1. Ga5P3Sb2 [R3m]: PET-MAD-S 1.6+D3(BJ) (machine-learned potential) average volume per atom 23.1 Å³ per atom
2. cotunnite HfO2 [Pnma], at 4.5 GPa: DFT (PBEsol) conduction-band effective mass 0.83 m0
3. CdSnO3 [R32], -1.5% biaxial strain in the (11-20) plane: PBE0@PBE calculated E_g 2.68 eV [lab value: unstrained CdSnO3 (Pnma): optical gap 3.0 eV (at an unstated temperature)]
4. LiPOS [P3m1]: DFT (PBEsol) (remark: doubtful) directionally averaged hole effective mass (harmonic mean) 0.716 m0
5. Cs4BiTaF12 [P-3m1], -1% uniaxial strain along [1-100]: DFT (PBE) calculated E_g 2.78 eV
6. Zr4MoC5 [R-3m], +2.4% uniaxial strain along [0001], other dimensions held: DFT (r2SCAN) ⟨d_NN⟩ 2.321 Å, shortest Mo–neighbor distance in the first coordination shell 2.255 Å, longest Mo bond length in the first coordination shell 2.255 Å
7. GaScN2 [P3m1]: PBEsol+SOC calculated min. direct gap 2.165 eV
8. TiSiO4 [F222]: DFT (r2SCAN) (remark: doubtful: it includes the strain energy of another functional's geometry) formation energy from the elements -3.12 eV per atom
9. W2MoS6, sheet: HSEsol valence band maximum below the vacuum level 6.23 eV
10. Mg3ZnO4 [Pm-3m], -0.5% uniaxial strain along [110]: DFT (PBE) strain energy per atom 0.227 meV/atom, longitudinal stress in uniaxial tension (+) or compression (−) -1.337 GPa
11. TiWO5 [Amm2], +4.5% uniaxial strain along [001], other dimensions held: DFT (PBEsol) (remark: doubtful) density of states within about 0.2 eV of the Fermi energy 0.085 states/eV per atom
12. TeCrO6 [Pm]: GW (G₀W₀@PBE) calculated E_g 2.53 eV